Calculated properties

With r²SCAN, we obtain for Ni₂RhIr₃ (C2/c) a magnetic moment on the nickel atom of 0.22 μ_B and a magnetic moment on the rhodium atom of 0.07 μ_B. Calculations on ilmenite cadmium metatitanate with r²SCAN yield a r2SCAN gap without SOC of 3.51 eV. In experiments on CdTiO3 (R-3), the band gap is 3.98 eV (film, 125.07 nm, UV-Vis transmission). Calculations on SrAu₃Ge₃ (P2₁/m) with r²SCAN yield a strontium 4d density of states at the Fermi energy per eV per strontium atom of 0.24, a gold 5d density of states at the Fermi energy per eV per gold atom of 0.086, a germanium 4s density of states at the Fermi energy per eV per germanium atom of 0.042 and a germanium 4p density of states at the Fermi energy per eV per germanium atom of 0.41. With r²SCAN, we obtain for NaBi₃O₄I₂ (Amm2) a minimum bismuth–oxygen bond distance d_min of 2.23 Å, a minimum sodium–oxygen bond distance d_min of 2.39 Å, a minimum sodium–iodine bond distance d_min of 3.55 Å and a minimum bismuth–iodine bond distance d_min of 3.58 Å. Calculations on Mg3WRh4 (P4/mmm) with r²SCAN yield a ρλ product along the least favorable axis of 36.9 ×10⁻¹⁶ Ω m². With r²SCAN, we obtain for SrNiGe₂Si (I4mm) a spectral reflectance R(λ) at 450 nm of 52 %, a spectral reflectance R(λ) at 550 nm of 50 %, a spectral reflectance R(λ) at 633 nm of 50 % and a spectral reflectance R(λ) at 650 nm of 51 %. Calculations on BaMn₃Ge₂ (P6₃/mmc) with r²SCAN yield a ħω_p of 2.87 eV, a root-mean-square Fermi velocity of 4.62 ×10⁵ m/s, a bulk resistivity × electron mean free path of 29.7 ×10⁻¹⁶ Ω m², a minimum plasma frequency of 2.83 eV, a Drude plasma energy (maximum over directions) of 2.93 eV and a resistivity scaling figure of merit ρλ for the best axis of 28.5 ×10⁻¹⁶ Ω m². Calculations on C₁₀H₄₀Mn₂N₁₀S₆Sn₂ (P1̄) with r2SCAN+rVV10 yield a conduction-band effective mass of 7.10 m0. With r2SCAN+rVV10, we obtain for K4Y3BiSe8 (R-3m) a minimum yttrium–selenium bond distance d_min of 2.88 Å, a minimum bismuth–selenium bond distance d_min of 2.94 Å and a minimum potassium–selenium bond distance d_min of 3.24 Å. With HSE, we obtain for Mn₂O(PO₄) (P1̄) a calculated energy gap of 2.24 eV. With r²SCAN, we obtain for Ti2Fe2IrPtAl2 (P-4m2) a density of states at the Fermi energy of 0.23 per eV per atom. With r²SCAN, we obtain for Cs₂YbFe(CN)₆ (Fm3̄m) a minimum carbon–nitrogen bond distance d_min of 1.17 Å, a minimum iron–carbon bond distance d_min of 1.87 Å, a minimum ytterbium–nitrogen bond distance d_min of 2.37 Å and a minimum cesium–nitrogen bond distance d_min of 3.84 Å. With r²SCAN, we obtain for NaLi₂CeSb₂ (P3̄m1) a magnitude of the spin contribution to the cerium magnetic moment in the presence of SOC of 1.05 μ_B. With r²SCAN, we obtain for the 119Sn Mössbauer spectrum of Mg₂Sn₃O₈ (P6₃mc) a Sn IS vs. CaSnO₃ or SnO₂ of 0.23 mm/s, an electric quadrupole splitting at the tin nucleus of -0.89 mm/s, an electric field gradient (EFG) V_zz at tin nuclei of 10.6 ×10²¹ V/m² and an electric field gradient asymmetry η at the tin nucleus of 0.26. Calculations on La₈NiAg₂ (C2/m) with r²SCAN yield a number of 4d electrons per silver atom in filled states of 9.7 and a DOS-weighted average of E − E_F over occupied Ag 4d states of -5.11 eV. With r²SCAN, we obtain for Ba₂Sr₃Au₂ (C2/m) a magnetic moment on the barium atom of 0.04 μ_B.